DFT results

[r2SCAN] monoclinic Li4Mn2P3 [C2, #5]: formation energy = -0.72 eV per atom
[r²SCAN+rVV10] CsLuSnS4 [P21]: magnetic moment per atom = 0.00 μB per atom
[r2SCAN] orthorhombic Ti2SeS2 [Immm, #71] (remark: the magnetic order is undecided): magnetic moment per atom = 0.00 μB per atom
[r2SCAN] monoclinic FeRhO2(OH)2 [P21/c, #14]: volume = 8.1 Å³ per atom
[r2SCAN] monoclinic Ti4N [C2/m, #12]: magnetic moment per atom = 0.00 μB per atom
[r2SCAN] orthorhombic LiGeBO4 [I212121, #24]: volume = 8.8 Å³ per atom; vs measured: LiGeBO4 (Fmm2): volume 9.97 Å³/atom (diffraction)
[r²SCAN+D4] triclinic PtXeF8 [P-1, #2]: magnetic moment per atom = 0.00 μB per atom
[r²SCAN+rVV10] TlTmTe2 [R-3m]: volume = 33.4 Å³ per atom
[r²SCAN+rVV10] tetragonal Ti2Os2Be [I4/mmm, #139]: magnetic moment per atom = 0.23 μB per atom
[r²SCAN+U] monoclinic NaNi2TeO6 [C2, #5]: largest atomic magnetic moment = 1.68 Bohr magnetons, saturation magnetic polarisation Js = 0.00 T, E(lowest non-FM order) − E(FM) = -2 meV per magnetic atom
[r2SCAN] orthorhombic Ba2CuTcO5 [Pmmm, #47]: largest atomic magnetic moment = 1.50 Bohr magnetons, saturation magnetic polarisation Js = 0.00 T, abs(P(EF)) = 0.0 %, E(lowest non-FM order) − E(FM) = -129 meV per magnetic atom
[r2SCAN] orthorhombic TiVP [Pnma, #62]: volume = 13.4 Å³ per atom
[r2SCAN] rhombohedral LiRuO3 [R32, #155]: crystal density = 5.06 g cm⁻³, energy relative to competing phases = 22 meV/atom, atomization energy per atom = 4.72 eV per atom
[r2SCAN] tetragonal SrAu2Ge2 [I4/mmm, #139]: formation energy = -0.51 eV per atom
[r²SCAN+U] cubic manganese hexafluorozirconate [Fm-3m, #225]: largest atomic magnetic moment = 4.28 Bohr magnetons, saturation magnetic polarisation Js = 0.00 T, E(lowest non-FM order) − E(FM) = -1 meV per magnetic atom
[r2SCAN] Gd3Al2 [P42/mnm]: volume = 26.5 Å³ per atom
[r2SCAN] Na3Fe2O5 [P1]: largest atomic magnetic moment = 3.46 Bohr magnetons, saturation magnetic polarisation Js = 0.09 T, E(lowest non-FM order) − E(FM) = -141 meV per magnetic atom
[r²SCAN+U] tetragonal cobalt(III) fluoride [I4/mmm, #139]: formation energy = -2.11 eV per atom; vs measured: CoF3 (R-3c): formation enthalpy -811 kJ/mol (298 K)
[vdW-DF-cx] orthorhombic TlCaI2Br [Cmcm, #63]: magnetic moment per atom = 0.00 μB per atom
[r²SCAN+rVV10] orthorhombic KAg2VS4 [Pma2, #28]: crystal density = 3.37 g cm⁻³, atomization energy per atom = 3.81 eV per atom
[r²SCAN+U] monoclinic La3FeO5 [Pm, #6]: magnetic moment per atom = 0.00 μB per atom
[r²SCAN+rVV10] cubic MgCr2Te4 [Fd-3m, #227]: magnetic moment per atom = 0.86 μB per atom
[r2SCAN] hexagonal Ca2Ir3Pt3B4 [P6/mmm, #191]: formation energy = -0.61 eV per atom
[HSEsol] orthorhombic K2NaGaAs2 [Ibam, #72]: theoretical smallest direct band-gap energy Eg,dir = 1.60 eV, crystal density = 3.31 g cm⁻³, energy relative to competing phases = -52 meV/atom; vs measured: density 3.25 g/cm³ (X-ray density)